* BiSbSe2Te (R3m): DFT-LDA incompressibility 47 GPa; vs measured: BiSbSe2Te (alloy, R-3m): bulk modulus = 46.5 GPa (high-pressure X-ray diffraction)
* cubic perovskite strontium manganese trioxide: RPBE (remark: not the ground state) incompressibility 139 GPa; vs measured: SrMnO3 (4-layer polytype, P63/mmc): bulk modulus = 136 GPa (powder, compression in nitrogen medium to 40 GPa)
* tetragonal zirconium silicon sulfide (P4/nmm): optB88-vdW incompressibility 130 GPa; vs measured: bulk modulus = 141 GPa (tetragonal PbFCl-type, high-pressure synchrotron XRD)
* hexagonal gallium mononitride (P6₃/mmc), under 10 GPa: DFT-LDA incompressibility 232 GPa; vs measured: GaN (wurtzite, P63mc): bulk modulus = 187 GPa (high-pressure X-ray diffraction)
* Ga2AlP3 (I-4m2), on the lattice of Ga2AlAs3: DFT-LDA incompressibility 52 GPa
* monoclinic Mg₂CdZnTe₄ (Pm): PET-OMat-S (machine-learned potential) incompressibility 36 GPa
* monoclinic ordered Hf₀.₅Ti₀.₅Se₂ (P2₁/m): MACE-MPA-0 (machine-learned potential) incompressibility 57 GPa
* Li4Rh2HgPb (R3m): MACE-MPA-0 (machine-learned potential) incompressibility 66 GPa